compound	symmetry	case	experiment	theory	remark	result
ordered Na$_{0.5}$Li$_{0.5}$Bi	P4/mmm, No. 123	-	-	r2SCAN	-	incompressibility 35 GPa
LuNiIr	Imma, No. 74	-	-	r2SCAN	-	formation energy per atom -0.73 eV/atom
CaPtAl6	P4/mmm	(102) surface	-	r2SCAN	-	vacuum work function 4.33 eV
CuNi2O4	I41/amd	(110) surface	-	r2SCAN	-	vacuum work function 5.74 eV
Ba$_{7}$GeTa$_{16}$O$_{48}$	P31m, No. 157	-	-	PBEsol	-	G-modulus 33 GPa; modulus of elasticity in tension 88 GPa
ordered Hf$_{0.5}$Zr$_{0.5}$Tc (110) surface	Fm$\bar{3}$m, No. 225	-	-	r2SCAN	-	vacuum work function 4.35 eV
rhombohedral Al4C3	R-3m	carriers: electrons	-	full matrix elements in PBEsol, on HSE06's bands	-	μ$_{e}$ from full e–ph matrix elements 290 cm2/V·s
Pt$_{2}$Au	P$\bar{3}$m1, No. 164	-	-	revTPSS	-	net spin moment 0.00 μB per atom
La$_{3}$SnO$_{2}$	I4/mmm, No. 139	-	-	r2SCAN	-	surface energy for the energetically favored orientation and termination 0.48 J m-2; work function of the most stable termination of the lowest-energy surface 3.11 eV
ordered Zr$_{0.5}$Ti$_{1.5}$As (001) surface	I4mm, No. 107	-	-	the study of adsorption in HSE06+D4 (starting from r²SCAN's structures)	-	HSE06+D4 adsorption energy of hydrogen -0.74 eV
FeSb$_{3}$C$_{8}$N$_{8}$H$_{20}$F$_{24}$	P1, No. 1	-	-	HSE06	-	calculated smallest direct gap 3.73 eV
gadolinium scandate	Pnma, No. 62	-	-	r2SCAN	-	G-modulus 89 GPa; modulus of elasticity in tension 228 GPa
AuIn3O6	P-1	-	-	r2SCAN	-	formation energy per atom -1.40 eV/atom
ZnInAsTe	R3m, No. 160	-	-	r²SCAN+rVV10	-	Wulff shape flatness 1; Wulff-averaged surface energy 0.58 J m-2; sphericity Ψ of the equilibrium particle shape 0.91
Sr$_{2}$CoGe$_{2}$O$_{7}$	P$\bar{4}$2$_{1}$m, No. 113	element: O, face: (0 0 1)	-	r²SCAN+U	-	surface oxygen vacancy formation energy 3.34 eV
chalcopyrite zinc tin phosphide (213) surface	I$\bar{4}$2d, No. 122	-	-	r2SCAN	may be polar	surface energy per unit area 0.98 J m-2
Zn$_{8}$AsP$_{7}$Se$_{8}$S$_{16}$	Cm, No. 8	-	-	G0W0 with spin-orbit coupling	-	calculated band gap 2.91 eV
Sc$_{10}$Ga$_{3}$Sb$_{3}$ (11$\bar{2}$2) surface	P$\bar{6}$2m, No. 189	-	-	r²SCAN+rVV10	-	surface energy per unit area 1.37 J m-2
K$_{6}$Si$_{2}$O$_{7}$	P2$_{1}$/c, No. 14	-	volume 17.05 Å³/atom (diffraction)	r2SCAN	-	mean atomic volume 16.9 Å^3/atom
TbCrTeO$_{6}$ (10$\bar{1}$2) surface	P$\bar{3}$1c, No. 163	-	-	r²SCAN+U	4f levels left out	ionization potential (IP) 5.33 eV
chalcopyrite magnesium germanium arsenide	-	-	-	r²SCAN+rVV10	-	mean atomic volume 24.4 Å^3/atom
LaRh3Ge2	P6/mmm	(21-31) surface	-	r²SCAN+rVV10	-	surface energy per unit area 1.82 J m-2
wurtzite-stannite Cu$_{2}$MgSiS$_{4}$	-	-	volume 18.83 Å³/atom (293 K, diffraction)	HSE06	-	mean atomic volume 19.0 Å^3/atom
ScMn2	Cmcm	(112) surface	-	r2SCAN	-	surface energy per unit area 1.71 J m-2